Simulation summary

Formula	Space group	Method	Lowest optical phonon at the zone centre (negative if imaginary) [cm⁻¹]	Mean electronic relative permittivity	Long-wavelength refractive index (mean over directions)	Birefringence (extraordinary less ordinary index)	expt.
LuTaO₄	P-4m2, tetragonal	GGA-PBE	-163.9	5.854	2.420	-0.283	LuTaO4 (M'-type fergusonite, P2/a, P2/c): electronic permittivity 4.18 (ceramic, 300 K, infrared reflectivity fit)